NbN (Cm), in the WN lattice by PBEsol → DOS near EF (about ±0.2 eV) 0.292 states/eV per atom, Fermi velocity averaged over the Fermi surface 3.283 10⁵ m/s, free-carrier plasma energy averaged over all directions 2.845 eV, product of resistivity and electron mean free path, averaged over directions 24.25 10⁻¹⁶ Ω m² [experiment: NbN (Fm-3m): plasma energy = 9.15 eV (film, Drude-Lorentz fit to a published dielectric function)]
β-Y₂Si₂O₇ (C2/m), -1% isotropic strain within the (001) plane by HSE06 → theoretical energy band gap 6.70 eV
Al₂PAs (P4̄m2), +2.4% [001] uniaxial strain, lateral dimensions fixed by HSE06 → theoretical smallest valence-to-conduction band gap at the same k-point 2.226 eV
Mn₂CdZnO₄ (I4̄2m) by LDA (remark: not the ground state; doubtful: it includes the strain energy of another functional's geometry) → heat of formation -1.29 eV per atom
AgHg₂AlSe₃S (Cm) by r2SCAN+rVV10 → theoretical smallest valence-to-conduction band gap at the same k-point 0.606 eV
β-BeO, +2% isotropic strain within the (110) plane by evGW@r2SCAN → theoretical smallest valence-to-conduction band gap at the same k-point 10.69 eV [experiment: unstrained BeO (wurtzite, P63mc): band gap = 10.6 eV]
VAl (Cm) by HISS → DOS near EF (about ±0.2 eV) 0.448 states/eV per atom
VReS₃Te (P3m1), in the MoReS₃Te lattice by rMS-RPBEl → total magnetic moment per atom 0.14 μ_B/atom
Pt7Ni2 (P-31m), at 2.5 GPa by BEEF-vdW → atomic volume 14.9 Å³/atom
CsRbSc₂O₄ (P6̄m2) by MACE-MPA-0 (machine-learned potential) → stiffness matrix element C44 32.39 GPa, Poisson's ratio (Voigt–Reuss–Hill average) 0.267, longitudinal sound velocity vl (polycrystalline) 5.826 km/s, transverse acoustic velocity vT in polycrystalline form 3.283 km/s, θD from the mean sound velocity 432.7 K
HfZr3S8 (Pm) by rVV10 → K0 39 GPa
KNaPb₂Br₆ (R3), uniaxial strain ∥ [11̄00]: +1.6% by r2SCAN+rVV10 → strain-induced change in total energy 0.312 meV/atom, uniaxial normal stress (compression negative) 0.182 GPa